First-principles data

1. Y3Si4 (space group Cmcm): DFT (r2SCAN) atomic volume 21 Å³ per atom
2. NbPdCu (space group I4mm): DFT (r2SCAN) atomic volume 15 Å³ per atom
3. orthorhombic MgZr3NiIr2Al2 (space group Amm2): DFT (r2SCAN) atomic volume 17 Å³ per atom
4. Y2HfP3 (space group P-3m1): DFT (r2SCAN) atomic volume 21 Å³ per atom
5. RbTl2PuCl8 (space group P2/m): r²SCAN+rVV10 atomic volume 31 Å³ per atom
6. tetragonal Y-Pt-Ag compound Y2Pt2Ag (space group P4/mbm): DFT (r2SCAN) atomic volume 21 Å³ per atom
7. Au5Zn5Ga2 (space group P-1): DFT (r2SCAN) atomic volume 17 Å³ per atom
8. tetragonal SrMnSi (strontium manganese silicide) (space group P4/nmm): r²SCAN+rVV10 atomic volume 23 Å³ per atom
9. La3Pt4Sn4 (space group Immm): DFT (r2SCAN) atomic volume 25 Å³ per atom
10. Sr2BiGaTe5 (space group Cmc21): r²SCAN+rVV10 atomic volume 33 Å³ per atom
11. Sr3Cu3Zn2 (space group Cmcm): DFT (r2SCAN) atomic volume 25 Å³ per atom
12. rhombohedral Ca-La-Zn-In compound Ca2LaZn2In2 (space group R-3m): DFT (r2SCAN) atomic volume 27 Å³ per atom
13. monoclinic Cs2PbUS4 (cesium lead uranium sulfide) (space group P2/m): r²SCAN+rVV10 atomic volume 31 Å³ per atom
14. tetragonal Pd-Cu-Au compound PdCu5Au2 (space group I4/mmm): DFT (r2SCAN) atomic volume 13 Å³ per atom
15. Pb2P2O7 (space group P-1): DFT (r2SCAN) atomic volume 14 Å³ per atom [experimental value: volume = 13.86 Å³/atom (diffraction)]
16. orthorhombic Y-Ru-Pt-Al compound Y2RuPtAl4 (space group Amm2): DFT (r2SCAN) atomic volume 19 Å³ per atom
17. Mn22CoC6 (space group Fm-3m): DFT (r2SCAN) atomic volume 11 Å³ per atom
18. MnSiF6 (space group P21/c): r²SCAN+U atomic volume 12 Å³ per atom
19. monoclinic Tl2CaFe3F12 (thallium calcium iron fluoride) (space group C2/m): r²SCAN+U atomic volume 17 Å³ per atom
20. hexagonal Dy3FeGaS7 (dysprosium iron gallium sulfide) (space group P63): DFT (r2SCAN) atomic volume 20 Å³ per atom [experimental value: volume = 20.30 Å³/atom (293 K, diffraction)]
21. Sr2AuSb (space group Fm-3m): r²SCAN+rVV10 atomic volume 30 Å³ per atom
22. tetragonal ordered Sn0.5Ge0.5Se2 (space group P-42c): r²SCAN+rVV10 atomic volume 28 Å³ per atom
23. orthorhombic Sc-Rh-Al compound ScRhAl2 (space group Cmcm): DFT (r2SCAN) atomic volume 17 Å³ per atom
24. tetragonal Ba-Ag-Zn-Ga compound Ba2Ag4Zn3Ga (space group P-4m2): DFT (r2SCAN) atomic volume 23 Å³ per atom